First-principles data

We ran PBEsol+U on a neutral Bi interstitial in CuBiMo2O8 in P1 (36-atom cell) and found that its computed widest gap near the Fermi level is 1.023 eV and its computed gap between filled and empty levels is 1.023 eV.
We ran r²SCAN on a neutral Ni vacancy in Pt₄NiAu in P4/mmm (periodic cell with 24 atoms) and found that its density of states within about 0.4 eV of the Fermi level is 0.953 states/eV per atom, its spin polarisation near the Fermi level is -11.45 %, its net spin moment of the cell is 6.198 μB and its largest spin moment on one atom is 1.089 μB.
When Ca₂ZnTeO₆ in R3 is calculated with GGA-PBEsol, the computed widest gap near the Fermi level is 2.228 eV and the computed gap between filled and empty levels is 2.228 eV.
When Pb substituting for Ge in Ag2CdGeS4 in Pmn21 (1 in 4) is calculated with HSE, the computed widest gap near the Fermi level is 1.329 eV and the computed gap between filled and empty levels is 1.329 eV. Measurements on undoped Ag2CdGeS4 (Pna21) find a band gap of 2.32 eV (UV/vis/NIR diffuse reflectance).